Computed values

At the r2SCAN level, CuNi3O6 (Cmmm) shows a shear modulus of 80 GPa and a Young's modulus of 214 GPa. At the r2SCAN level, the (0001) surface plane of RhCu6 (R-3m) (remark: on (0001), next to Cu) shows a barrier to splitting adsorbed H2 in r2SCAN of 0.71 eV, a barrier to splitting gaseous H2 in r2SCAN of 0.333 eV, an energy of H2's fragments side by side in r2SCAN of 0.09 eV and a transition-state energy for splitting H2 in r2SCAN of 0.33 eV. Experiment gives SrGeO3 (Pm-3m) a smallest direct gap of 3.5 eV (cubic perovskite). At the evGW0 from r²SCAN level, cubic perovskite strontium metagermanate shows a least direct gap by evGW0 of 3.57 eV. At the r2SCAN level, YGaN2 (Pmc21) shows a volume of 14.4 Å³ per atom. At the r2SCAN level, AgCuCdSiTe4 (I-4) shows an electronic permittivity by r2SCAN of 10.32. At the r²SCAN+rVV10 level, SrLa2WO7 (P21/c) shows a calculated band gap of 3.43 eV. According to r2SCAN, the (103) surface plane of Hf2Ga (I4/mcm) has a surface energy of 2.17 J/m². At the r2SCAN level, the (211) surface plane of zinc-blende Ge0.5Si0.5 (remark: may be polar) shows a surface energy of 1.41 J/m². According to r2SCAN, Li2CuP (P63/mmc) has a bulk modulus of 64 GPa. According to r2SCAN, the (101) surface of MgHgSi2P4 (I-4) (remark: may be polar) has a surface energy of 0.96 J/m². At the r²SCAN+rVV10 level, KNd2CuS4 (Cmcm) (remark: 4f moments left out) shows a net moment of 0.00 μB per atom. According to HSE06, ZnAlAsSe (I212121) has a calculated band gap of 2.27 eV. At the r2SCAN level, the (10-10) surface plane of BaAg5 (P6/mmm) shows an adsorption energy of whole N2 in r2SCAN of -0.16 eV. According to r2SCAN, trinickel diborate kotoite has a density of 4.91 g/cm³, an energy above competing phases of -9 meV/atom and a cohesive energy of 5.76 eV/atom. According to r2SCAN, CdAlAsSe (Pmn21) has a net moment of 0.00 μB per atom. According to r²SCAN+rVV10, BaBi2 (P21/m) has a bulk modulus of 32 GPa.